First-principles data

| Formula | Symmetry | Case | Functional | Result | measured |
|---|---|---|---|---|---|
| TmYAg2 | Fm-3m | biaxially strained by -1.5% in the (111) plane | DFT-PBE | magnetic moment 0.33 μ_B/atom | - |
| Ti6CN5 | P2/m | - | DFT-r2SCAN | mean density of states in a window of roughly ±0.4 eV centred on EF 0.373 states/eV per atom | - |
| SnSiC2 | R3m | - | DFT-PBEsol | cell volume per atom 13.1 Å3/atom | - |
| InI | - | sheet | HSE06@PBE | theoretical bandgap 2.74 eV | - |
| TaAg3 | Pm-3m | at the lattice parameters of TaIr3 | PET-MAD-S 1.6 (machine-learned potential) | G_VRH 39.06 GPa; Hill-averaged Young's modulus 112.0 GPa; c11 288.3 GPa; c12 280.0 GPa; c44 111.1 GPa; VRH Poisson's ratio 0.434 | - |
| YGaAlN3 | Cm | - | DFT-PBEsol | conduction-band effective mass 0.63 mₑ | - |
| Mn4Se3Te | Pmm2 | -2.4% uniaxial strain along [100] | MACE-MPA-0 (machine-learned potential) | cell volume per atom 20.8 Å3/atom | - |
| SnSi2O6 | C222 | - | DFT (LDA) | theoretical Eg (direct) 3.226 eV | - |
| PbGa2H2 | P-3m1 | - | SCAN | mean density of states in a window of roughly ±0.2 eV centred on EF 0.162 states/eV per atom | - |
| VCoSi | Pnma | +1% biaxial strain in the (001) plane, other dimensions held | DFT-PBE | average nearest-neighbor distance 2.347 angstrom; shortest Co nearest-neighbour distance 2.257 angstrom; longest Co bond length in the first coordination shell 2.295 angstrom | - |
| MnFe3 | P4/mmm | - | PET-OMat-S (machine-learned potential) | cell volume per atom 11.2 Å3/atom | - |
| cubic PbTiO3 | Pm-3m | - | revPBE | cell volume per atom 12.7 Å3/atom | PbTiO3 (P4mm): volume = 12.67 Å³/atom (158 K, diffraction) |
| YGaAl4N6 | Cm | +1.5% biaxial strain in the (100) plane | DFT-PBEsol | conduction-band effective mass 0.26 mₑ | - |
| Al2O3 | R3m | biaxially strained by -0.75% in the (0001) plane | rigid-ion Morse (force field) | cell volume per atom 8.7 Å3/atom | unstrained Al2O3 (R-3c): volume = 8.47 Å³/atom (diffraction) |
| SbGa3O6 | R3 | - | DFT-PBEsol | crystal density 6.534 g cm⁻³; average nearest-neighbor distance 1.978 angstrom; unit-cell parameter a 5.237 angstrom; length of lattice vector c 13.70 angstrom; ⟨d⟩ from the Ga site to its 6 NNs 2.024 angstrom | - |
| wurtzite HgSe | P63mc | - | PET-OMAD-S (machine-learned potential) | G_VRH 12.65 GPa; Hill-averaged Young's modulus 34.96 GPa; c11 66.71 GPa; c12 44.53 GPa; c13 35.80 GPa; c33 79.04 GPa | HgSe (F-43m): shear modulus = 14.8 GPa (isotropic average of measured elastic constants) |